First-principles data

According to DFT-PBEsol, Ba2AlTaO6 (space group P4/mmm) has a calculated smallest direct gap of 1.275 eV.
According to DFT-HSE06, O$_{6}$Sr$_{2}$TiZr (space group I4/m) has a calculated smallest direct gap of 4.136 eV.
At the PBE0@PBE level, O$_{6}$Pb$_{2}$SnZr (space group P4/mmm) shows a calculated smallest direct gap of 4.215 eV.
At the HSE06@PBE level, a sheet of BiSSbTe$_{2}$ (isotropic in-plane strain of +4.5%) shows a calculated smallest direct gap of 1.346 eV.
According to GW (G₀W₀@PBE), ordered In$_{0.5}$Al$_{0.5}$Sb (space group R3m) (ε_[0001] = -3%, uniaxial) has a calculated smallest direct gap of 0.812 eV.
At the GW (G₀W₀@PBE) level, A-type Lu$_{2}$O$_{3}$ (remark: doubtful) shows a calculated smallest direct gap of 4.196 eV. Experimentally, Lu2O3 (cubic, Ia-3) has a band gap of 5.8 eV.
According to HSE06@PBE, Al$_{2}$MgS$_{4}$ (space group Fd$\bar{3}$m) has a calculated smallest direct gap of 3.512 eV. When Al2MgS4 (Pnma) is measured, the optical gap is 4.33 eV (at 13 K, by optical absorption, on a single crystal).
According to SCAN, Ba$_{2}$HfO$_{6}$Pb (space group P4/mmm) (-0.75% biaxial strain parallel to (001)) has a calculated smallest direct gap of 1.136 eV.